{"formula": "P42/mnm MgF2(100) on F-43m BeS(110)", "xc": "r2SCAN+rVV10", "ideal work of separation [J/m²]": 0.724, "minimum atom–atom distance between film and substrate [Å]": 1.53, "interface dipole potential step ΔV [eV]": -0.774}
{"formula": "normal spinel MgAl2O4", "xc": "DFT (r2SCAN)", "formation energy from the elements [eV per atom]": -3.3, "experiment": "formation enthalpy -2299 kJ/mol (298 K, NIST-JANAF thermochemical tables)"}
{"formula": "MnPd(001) on calcium sulfide (100)", "xc": "r2SCAN+rVV10", "remark": "this method failed a lab check: work of separation", "ideal work of separation [J/m²]": 1.17}
{"formula": "chromium monoboride (111) on cubic zinc sulfide (110)", "xc": "r2SCAN+rVV10", "remark": "this method failed a lab check: work of separation", "ideal work of separation [J/m²]": 1.04}
{"formula": "PtSeTe on WSe2", "xc": "r2SCAN+rVV10 with HSE06 band edges", "conduction band discontinuity ΔEc (positive if higher in the top layer) [eV]": -0.197}
{"formula": "NdMg2(110) on boron arsenide (110)", "xc": "r2SCAN+rVV10", "minimum atom–atom distance between film and substrate [Å]": 2.44, "interface dipole potential step ΔV [eV]": -1.58}
{"formula": "Cr7C3", "sg": "P63mc", "xc": "DFT (r2SCAN)", "bulk modulus B [GPa]": 215}
{"formula": "Y2B2O", "sg": "R-3m", "xc": "DFT (r2SCAN)", "formation energy from the elements [eV per atom]": -1.7}
{"formula": "InGaTeO6", "sg": "P321", "xc": "r2SCAN+rVV10", "shear modulus [GPa]": 83, "E [GPa]": 216}
{"formula": "I-4 BPO4(100) on F-43m SiC(100)", "xc": "r2SCAN+rVV10 with HSE06 band edges", "valence band discontinuity ΔEv (positive if higher in the film) [eV]": -3.80, "conduction band discontinuity ΔEc (positive if higher in the film) [eV]": 3.61}
{"formula": "barium stannate (110) on magnesium bismuthate (110)", "xc": "r2SCAN+rVV10 with HSE06 band edges", "valence band discontinuity ΔEv (positive if higher in the film) [eV]": -0.000877, "conduction band discontinuity ΔEc (positive if higher in the film) [eV]": 1.51}
{"formula": "magnesium aluminate (110) contacted by bcc tungsten(110)", "xc": "r2SCAN+rVV10 with HSE06 band edges", "remark": "this method failed a lab check: a barrier's change between two metals on one substrate", "n-SBH [eV]": 3.00, "p-SBH [eV]": 4.27}
{"formula": "indium monoselenide (0001) (P63/mmc) on Ag3AsSe3(11-20)", "xc": "r2SCAN+rVV10", "ideal work of separation [J/m²]": 0.251, "minimum atom–atom distance between film and substrate [Å]": 2.74, "interface dipole potential step ΔV [eV]": -0.588}
{"formula": "Cmcm ZrTe5(010) on Fm-3m Ac(111)", "xc": "r2SCAN+rVV10", "ideal work of separation [J/m²]": 1.79, "minimum atom–atom distance between film and substrate [Å]": 3.17, "contact potential difference Φ(film) − Φ(substrate) [eV]": 1.39}
{"formula": "ruthenium(10-10) on beryllium oxide (10-10)", "xc": "r2SCAN+rVV10", "remark": "this method failed a lab check: work of separation", "ideal work of separation [J/m²]": 2.02}
{"formula": "Cu3Au(100) on cubic zinc sulfide (100), fit 2", "xc": "r2SCAN+rVV10", "remark": "this method failed a lab check: work of separation", "ideal work of separation [J/m²]": 1.81}
{"formula": "KY3ThCoNi2C9", "sg": "Pmn21", "xc": "DFT (r2SCAN)", "remark": "the crystal is unstable", "energy released on reaction with solid magnesium [eV per Mg atom]": 0.04}
{"formula": "HoPtBe", "sg": "Pnma", "xc": "DFT (r2SCAN)", "remark": "4f moments left out", "net spin moment [μB/atom]": 0.0}
{"formula": "Be2HfF8", "sg": "P-4n2", "xc": "DFT (r2SCAN)", "formation energy from the elements [eV per atom]": -3.7}
{"formula": "Fm-3m ZrN(100) on P-3m1 PtSe2(0001)", "xc": "r2SCAN+rVV10", "ideal work of separation [J/m²]": 1.40, "minimum atom–atom distance between film and substrate [Å]": 2.77, "contact potential difference Φ(film) − Φ(substrate) [eV]": -2.75}
{"formula": "1L-MoS2 on an antimony(0001) electrode", "xc": "r2SCAN+rVV10 with HSE06 band edges", "remark": "this method failed a lab check: a barrier's change between two contacts, against spectra", "n-SBH [eV]": 0.201, "p-SBH [eV]": 1.88}
{"formula": "strontium titanate (100) on trigonal lanthanum oxide (0001)", "xc": "r2SCAN+rVV10", "ideal work of separation [J/m²]": 1.52, "minimum atom–atom distance between film and substrate [Å]": 1.86, "interface dipole potential step ΔV [eV]": 0.488}
{"formula": "1L-antimonene on a graphite electrode", "xc": "r2SCAN+rVV10 with HSE06 band edges", "remark": "this method failed a lab check: a barrier's change between two contacts, against spectra", "n-SBH [eV]": 1.20, "p-SBH [eV]": 0.272}
{"formula": "NdZn(110) on zinc fluoride (100)", "xc": "r2SCAN+rVV10", "remark": "this method failed a lab check: work of separation", "ideal work of separation [J/m²]": 1.73}